r2SCAN+U predicts that Ag1 Fe1 O6 Pt2 [Cmmm, no. 65] has a computed band gap of 0.38 eV. PBE predicts that Pt2 Ti1 [Cmmm, no. 65] has a computed band gap of 0.00 eV. r²SCAN gives Ca1 O10 Zn9 [Cm, no. 8] a computed band gap of 1.52 eV. In experiments on Zn0.9Ca0.1O (alloy, P63mc), the band gap is 3.34 eV (film, optical reflectance and transmittance). r2SCAN+rVV10 gives Ag1 Co1 P2 Se6 [P-31c, no. 163] a computed band gap of 0.59 eV.